Simulation summary

| formula | symmetry | case | functional | result | measured |
|---|---|---|---|---|---|
| Pd2CaP2 | P4/nmm | - | r²SCAN | bare conduction-electron plasma energy Ep 4.14 eV; smallest principal value of unscreened ħω_p 3.09 eV; lowest plasmon frequency 17.25 eV; negative of the ratio of the real to the imaginary part of the permittivity at 633 nm 0.87; percentage of solar radiation absorbed by an opaque slab 39 %; luminous transmittance of a 10 nm thick film 45 % | - |
| SmMn6Sn6 | P6/mmm | 119Sn Mössbauer spectrum | r²SCAN | average isomer shift relative to CaSnO3 or SnO2 1.95 mm/s | - |
| SnNi9Si2 | P4/mmm | - | r²SCAN | CIELAB lightness 86; CIELAB a* -2; b* coordinate in CIELAB colour space 8; colour coordinate C* (CIELAB) 9 | - |
| ZnRh4Hf2Mg | R-3m | - | r²SCAN | imaginary part of the dielectric constant due to interband transitions at 3 eV 12; imaginary part of the dielectric constant due to interband transitions at 5 eV 13 | - |
| TiK3Br6 | P21/c | - | HSE | theoretical min. direct gap 2.77 eV | - |
| TiSrSi2O7 | Cmcm | - | r²SCAN | 11 component of the elastic stiffness tensor in Voigt notation 255 GPa; 12 component of the elastic stiffness tensor in Voigt notation 39.9 GPa; 13 component of the elastic stiffness tensor in Voigt notation 75.0 GPa; 22 component of the elastic stiffness tensor in Voigt notation 143 GPa; 23 component of the elastic stiffness tensor in Voigt notation 40.4 GPa; 33 component of the elastic stiffness tensor in Voigt notation 292 GPa | - |
| AgTl2PSe4 | I-4 | - | r2SCAN+rVV10 | selenium 4p occupation number per atom 4.5; VBM-referenced center of mass of the occupied Se 4p partial DOS -2.87 eV | - |
| CrCsH2F6 | C2/c | - | r2SCAN+U+rVV10 | enthalpy of formation -2.52 eV atom⁻¹ | - |
| NpCuCl5 | C2/c | - | r2SCAN+U+rVV10 | net magnetic moment μ 0.43 μB/atom | - |
| BaTi6O12 | P-1 | - | r2SCAN+U shifted to the HSE06 gap | principal refractive index at 589 nm (56° from b) 1.50; refractive index (589 nm, 51° from c) 2.20; refractive index at 589 nm for light polarized at 49° to a 2.26 | - |
| Li3YS3 | R-3 | - | HSE | theoretical energy gap 3.98 eV | - |
| NH4HPO3F | P-1 | - | r2SCAN+rVV10 | volume per atom 8.6 Å³ per atom | volume 9.12 Å³/atom (diffraction) |